Computed values

Measurements on HfSiO4 (I41/amd) find a volume of 10.73 Å³/atom (diffraction). Calculations on HfSiO4 (P-4m2) with SevenNet-l3i5+D3(BJ) (machine-learned potential) yield a volume of 10 Å³/atom. Experimentally, PtPb4 (P4/nbm) at ambient pressure has a volume of 26.55 Å³/atom (diffraction). With DFT (PBE), we obtain for PtPb4 (P4/nbm) (at 3 GPa) a volume of 27 Å³/atom. With PET-OMat-S (machine-learned potential), we obtain for Ge6SiSn5 (P3m1, #156) a volume of 29 Å³/atom. With PET-OMat-S (machine-learned potential), we obtain for MnFePtNi (Pmmm) a volume of 12 Å³/atom. With DFT (PBE), we obtain for double perovskite strontium magnesium tungstate (I4/m, #87) (under 10 GPa pressure) a volume of 12 Å³/atom. With DFT-LDA, we obtain for O6Si2Ti (C222, #21) a volume of 15 Å³/atom. Calculations on InScSe2Te (R3m, #160) with PBE+D3(BJ) yield a volume of 26 Å³/atom. With DFT-LDA, we obtain for CrIn2O6Ti (P-6m2, #187) a volume of 11 Å³/atom. Calculations on In2N7Sc5 (C2/m, #12) with PET-OMAD-S (machine-learned potential) yield a volume of 12 Å³/atom. With DFT (PBEsol), we obtain for RuSTe (Cm, #8) (-1% biaxial strain parallel to (001)) a volume of 20 Å³/atom. Experimentally, GaN (P63mc) has a volume of 11.52 Å³/atom (diffraction). With DFT-LDA, we obtain for gallium nitride (GaN) (P63/mmc, #194) a volume of 9 Å³/atom. With GFN1-xTB (tight binding), we obtain for PbSi3C2Ge2 (P3m1) a volume of 17 Å³/atom. With PET-OMat-S (machine-learned potential), we obtain for InGaN2 (P-4m2) (+2% uniaxial strain along [100]) a volume of 14 Å³/atom. When ZrGeO4 (I41/a) is measured, the volume is 10.41 Å³/atom (diffraction). Calculations on ZrGeO4 (P-4m2) with rigid-ion Morse (force field) yield a volume of 11 Å³/atom. Calculations on ordered HgSe0.8Te0.2 (I-4m2, #119) (ε_[001] = -3%, uniaxial) with r2SCAN meta-GGA yield a volume of 31 Å³/atom. With DFT (PBEsol), we obtain for Eu2O6TiZr (P4/mmm, #123) a volume of 13 Å³/atom.